| Compound | Symmetry | Method | Average volume per atom [Å^3/atom] | expt. |
|---|---|---|---|---|
| I$_2$SeSr$_2$ | P$\bar{3}$m1 | vdW-DF3-opt2 | 38 | - |
| LiCoO2 | P-1 | r²SCAN | 8 | LiCoO2 (R-3m): volume = 8.06 Å³/atom (diffraction) |
| Gd$_2$S$_5$Sn | Pbam | GGA-PBE | 21 | volume = 20.85 Å³/atom (293 K, diffraction) |
| BeC$_2$CaO$_6$ | C2 | HSE | 14 | - |